First-principles data

monoclinic Li₅SbO₅ (C2/m)
functional: DFT-r2SCAN
atomic volume: 9.7 Å3/atom
experiment: volume = 9.64 Å³/atom (diffraction)

Rh2InP (Pmmn)
functional: DFT-r2SCAN
atomic volume: 16.3 Å3/atom

PtIr2TeSe5 (Pnma)
functional: DFT-r2SCAN
atomic volume: 22.1 Å3/atom

tetragonal Be₅Se₄S (P4̄m2)
functional: r²SCAN+rVV10
atomic volume: 16.5 Å3/atom

monoclinic GaAlS₃ (Cm)
functional: r²SCAN+rVV10
atomic volume: 21.4 Å3/atom

monoclinic Ca₄SbBr₅ (C2/m)
functional: r²SCAN+rVV10
atomic volume: 32.5 Å3/atom

HgTe (P42/mnm)
functional: r²SCAN+rVV10
atomic volume: 36.7 Å3/atom
experiment: HgTe (F-43m): volume = 34.01 Å³/atom (diffraction)

monoclinic Rb₄Zn₉Sb₁₄ (C2/c)
functional: DFT-HSE06
atomic volume: 30.3 Å3/atom

monoclinic GeNb₉O₉Cl₂₀F (Cm)
functional: r²SCAN+D4
atomic volume: 21.2 Å3/atom

monoclinic MnV₅Cl₁₂ (C2/m)
functional: r²SCAN+U+rVV10
atomic volume: 21.8 Å3/atom

tetragonal Cd₂AsI (I4̄2d)
functional: DFT-PBEsol
atomic volume: 32.9 Å3/atom

TlPbTa3TeO10F2 (P212121)
functional: DFT-r2SCAN
atomic volume: 15.6 Å3/atom

cubic K₂TaSbO₆ (Fm3̄m)
functional: DFT-HSE06
atomic volume: 12.5 Å3/atom

tetragonal ZnC₂ (P4₂/mnm)
functional: DFT-r2SCAN
atomic volume: 12.3 Å3/atom

hexagonal Zr₄B₄BiS (P6̄m2)
functional: DFT-PBEsol
atomic volume: 14.0 Å3/atom

GaCr2Te4 (Fd-3m)
functional: DFT-r2SCAN
atomic volume: 27.5 Å3/atom

monoclinic Ti₃O₄ (C2/m)
functional: r²SCAN+U
atomic volume: 10.9 Å3/atom

orthorhombic AcAl₂N₃ (Cmc2₁)
functional: DFT-r2SCAN
atomic volume: 13.6 Å3/atom

Re4Os4Ge13 (C2/c)
functional: DFT-r2SCAN
atomic volume: 15.3 Å3/atom

rhombohedral Mg₄NiO₅ (R3̄m)
functional: r²SCAN+U
atomic volume: 9.3 Å3/atom

monoclinic Sb₂AsSe (Cm)
functional: r²SCAN+rVV10
atomic volume: 26.1 Å3/atom

CsZn2AlTe4 (P2/c)
functional: HSEsol
atomic volume: 38.0 Å3/atom

Cs2KCuSiTe4 (P212121), no spin
functional: DFT-HSE06
atomic volume: 38.8 Å3/atom

tetragonal Zn₂GeS₄ (I4̄)
functional: DFT-r2SCAN
atomic volume: 20.7 Å3/atom

cubic TeO₂ (Fm3̄m)
functional: DFT-HSE06
atomic volume: 12.4 Å3/atom
experiment: TeO2 (P41212): volume = 14.66 Å³/atom (diffraction)

monoclinic TlTaO₂F₂ (P2₁/c)
functional: DFT-r2SCAN
atomic volume: 16.9 Å3/atom

rhombohedral Na₃VOS₃ (R3m)
functional: r²SCAN+rVV10
atomic volume: 19.6 Å3/atom
experiment: Na3VOS3 (Cmc21): volume = 21.18 Å³/atom (diffraction)

rhombohedral HgBr₂ (R3̄m)
functional: r²SCAN+rVV10
atomic volume: 29.4 Å3/atom
experiment: HgBr2 (Cmc21): volume = 32.73 Å³/atom (diffraction)

KAg3Au2 (P6/mmm)
functional: DFT-r2SCAN
atomic volume: 21.7 Å3/atom

rhombohedral BiMg₂GaO₆ (R3)
functional: DFT-r2SCAN
atomic volume: 10.9 Å3/atom

trigonal PbNb₂O₆ (P3̄1c)
functional: DFT-r2SCAN
atomic volume: 14.6 Å3/atom
experiment: PbNb2O6 (R3m): volume = 13.62 Å³/atom (diffraction)

orthorhombic CdIn (Cmcm)
functional: DFT-r2SCAN
atomic volume: 24.1 Å3/atom